Ga2GeS (space group I-42d) by r²SCAN => formation enthalpy -0.38 eV/atom
ZrPbO4 (space group P-421m) by r2SCAN+rVV10 => formation enthalpy -2.39 eV/atom
calcium metagermanate garnet by r2SCANh => formation enthalpy -2.55 eV/atom [measured: CaGeO3 (P-1): formation enthalpy -1280 kJ/mol (298 K, thermochemical tables)]
TaTe5 (space group Cmcm) by rev-vdW-DF2 => formation enthalpy -0.14 eV/atom
olivine iron phosphate by r2SCAN+U => formation enthalpy -2.19 eV/atom [measured: formation enthalpy -299.6 kcal/mol (heterosite)]
hexagonal gallium(III) sulfide by r2SCANh => formation enthalpy -0.84 eV/atom [measured: Ga2S3 (Cc): formation enthalpy -122.8 kcal/mol (298 K)]
InAl3P4 (space group P-43m) by r2SCAN+rVV10 => formation enthalpy -0.62 eV/atom
TiSb12O20 (space group I23) by r²SCAN => formation enthalpy -1.50 eV/atom
C3O6N8 (space group P21212) by r2SCAN+rVV10 => formation enthalpy 0.17 eV/atom
Ni5Mn (space group Cmmm) by r²SCAN => formation enthalpy -0.13 eV/atom
Al8Cr4Er (space group I4/mmm) by r²SCAN => formation enthalpy -0.30 eV/atom
CoTiO3 (space group R-3) by r2SCAN+U => formation enthalpy -2.51 eV/atom [measured: formation enthalpy -1207.5 kJ/mol (trigonal, 298 K)]
α-ferrous sulfate by r2SCAN+U => formation enthalpy -1.64 eV/atom [measured: formation enthalpy -928.85 kJ/mol (298 K)]
Ti3Pb7O20 (space group Cmmm) by r²SCAN => formation enthalpy -1.62 eV/atom
Zn2AuBaGe (space group I4mm) by r²SCAN => formation enthalpy -0.51 eV/atom
cubic pyrochlore terbium pyrogermanate by r²SCAN => formation enthalpy -2.85 eV/atom